Computed values

With r²SCAN+rVV10, we obtain for orthorhombic As (remark: without LO-TO splitting) a highest optical phonon frequency at Γ of 269 cm^-1. When it is measured, the highest zone-centre phonon is 257.9 cm⁻¹ (orthorhombic black-phosphorus type, polarised Raman spectroscopy).

With r²SCAN+rVV10, we obtain for C<sub>4</sub>H<sub>10</sub>Hg<sub>2</sub>O<sub>6</sub>P<sub>2</sub> (No. 14) (remark: without LO-TO splitting) a highest optical phonon frequency at Γ of 3071 cm^-1.

Calculations on scheelite-type AgTcO4 (I41/a) with r²SCAN (remark: without LO-TO splitting) yield a highest optical phonon frequency at Γ of 897 cm^-1.

Calculations on HoVO<sub>3</sub> (No. 62) with r²SCAN+U (remark: without LO-TO splitting) yield a highest optical phonon frequency at Γ of 701 cm^-1.

With r²SCAN, we obtain for SrAu<sub>2</sub>S<sub>4</sub> (No. 88) (remark: without LO-TO splitting) a highest optical phonon frequency at Γ of 369 cm^-1.

With r²SCAN, we obtain for FePSe (No. 14) (remark: without LO-TO splitting) a highest optical phonon frequency at Γ of 374 cm^-1.

Calculations on TlMnF4·H2O (C2/c) with r²SCAN+U (remark: without LO-TO splitting) yield a highest optical phonon frequency at Γ of 3577 cm^-1.

Calculations on PdGa (P213) with r²SCAN (remark: without LO-TO splitting) yield a highest optical phonon frequency at Γ of 231 cm^-1.